Simulation summary

## scheelite-type ScVO4 (I41/a), start: r²SCAN
G0W0 from r2SCAN results
least direct gap by G0W0 from r2SCAN: 4.11 eV
excess of the least direct gap over the band gap by G0W0 from r2SCAN: 0.00 eV
experimental value: ScVO4 (I41/amd): optical gap 3.49 eV (77 K, lowest band of the luminescence excitation spectrum)

## perovskite NaSbO3
HSE06 results
volume: 11.3 Å³/atom
experimental value: volume 11.21 Å³/atom (diffraction)

## Y2O2(O2) (C2/m), (1 1 -1) surface
the study of adsorption in HSE06 (starting from r2SCAN's structures) results
adsorption energy of F by HSE06: 0.84 eV

## (0 1 1) Ru5CuAl6 surface (Immm)
RPBE results
work function: 4.30 eV

## Sr3Ni2Ga3 (Cmcm)
r2SCAN results
volume: 23.6 Å³/atom

## TcCo5Al4 (P4/mmm)
r2SCAN results
volume: 11.8 Å³/atom

## (1 0 5) ordered Mg0.8Cd0.2Ag surface (P4/mmm)
r2SCAN results
surface energy: 0.93 J/m2

## Ga9Sb8N (P1)
r2SCAN results
energy of the cheapest swap of two unlike atoms: 0.99 eV

## Cu2VO3(PO4) (Cm)
r2SCAN+U+rVV10 results
net magnetic moment: 0.00 μB/atom

## Cu4Al3Sb(SO4)8 (C2/m)
r2SCANh results
net magnetic moment: 0.00 μB/atom

## chalcopyrite CuAlSe2 (I-42d)
the study of doping limits (r2SCAN+rVV10, against HSE06's band edges) results
n-type doping limit below the conduction-band bottom: 1.23 eV
p-type doping limit above the valence-band top: -0.33 eV

## Sc2NbN3 (I4/mmm)
r2SCAN results
volume: 11.0 Å³/atom

## (1 1 1) Ca6Al2O surface (C2/m)
r2SCAN+rVV10 results
remark: perhaps lowered by a distortion
surface energy: 0.69 J/m2

## (1 1 2) Bi14MoO24 surface (P1)
r2SCAN results
surface energy: 0.25 J/m2

## Zr3TaO (Pm-3m)
r2SCAN results
net magnetic moment: 0.00 μB/atom

## Nb10C7 (C2/m), (131) surface
r2SCAN results
work function: 3.47 eV

## Mg3Ta2O8 (R-3m), start: r²SCAN
GW (G0W0 from r2SCAN) results
computed band gap: 6.90 eV

## NiNb2O6 (C2/c)
r2SCAN+U+rVV10 results
volume: 14.2 Å³/atom
experimental value: NiNb2O6 (Pbcn): volume 11.09 Å³/atom (diffraction)

## YTaGe (P4/nmm), (001) surface
RPA, on RPBE's structures results
adsorption energy of CO in the RPA: -1.06 eV

## Ba7Sr5Mo4N16 (P2_1), Sb_Mo
r2SCAN, against HSE06's band edges results
defect's donor level, below the conduction-band bottom: 1.71 eV
defect's acceptor level, above the valence-band top: 1.36 eV
defect's deepest level, from the nearer band edge: 1.36 eV

## ZrSb2 (I4/mcm)
r2SCAN results
bulk modulus: 92 GPa

## ScAuGe (P6_3mc)
PBEsol results
net magnetic moment: 0.00 μB/atom

## Cs2UO4 (I4/mmm)
r2SCAN+rVV10 results
formation energy: -2.89 eV/atom
experimental value: formation enthalpy -461 kcal/mol (298 K)

## Ca3Ag2Ga9 (Pmmn)
r2SCAN results
net magnetic moment: 0.00 μB/atom